[DFT (r2SCAN)] Ru₂Co₃ [Immm]: ΔH_f = 0.14 eV atom⁻¹
[DFT (r2SCAN)] Ga₃N₂P [C2]: ΔH_f = -0.46 eV atom⁻¹
[PET-MAD-S 1.6 (machine-learned potential)] ordered Cd₀.₅Zn₀.₅PbAs₂ [I4̄]: ΔH_f = -0.09 eV atom⁻¹
[r2SCAN+SOC] Ti₃AsSe₃ [P6₃/m] (remark: doubtful: it includes the strain energy of another functional's geometry): ΔH_f = -1.28 eV atom⁻¹
[BEEF-vdW] Hf3AuCu2Zn3 [P-62m] (remark: doubtful: it includes the strain energy of another functional's geometry): ΔH_f = -0.21 eV atom⁻¹
[SevenNet-l3i5 (machine-learned potential)] hexagonal Ni₃In: ΔH_f = -0.09 eV atom⁻¹; vs experimental value: formation enthalpy = -47.1 kJ/mol (at 298 K)
[hybrid DFT (HSE06)] Ir₃S₈ [R3̄] (remark: doubtful: it includes the strain energy of another functional's geometry): ΔH_f = -0.43 eV atom⁻¹
[DFT (PBEsol)] ordered Ba₀.₂Ca₀.₈Te₀.₄Se₀.₆ [Cm]: ΔH_f = -1.86 eV atom⁻¹
[r2SCAN+rVV10] Fe₂Al [I4₁/amd] (remark: doubtful: it includes the strain energy of another functional's geometry): ΔH_f = -0.17 eV atom⁻¹
[SCAN+rVV10] ordered In₀.₅Ga₀.₅Sb [Pmc2₁] (remark: doubtful: it includes the strain energy of another functional's geometry): ΔH_f = -0.11 eV atom⁻¹
[DFT (PBEsol)] Ba2SrFe2PbO9 [P-3m1]: ΔH_f = -1.94 eV atom⁻¹
[DFT (LDA)] Sc₂IrNi₃ [R3̄m]: ΔH_f = -0.67 eV atom⁻¹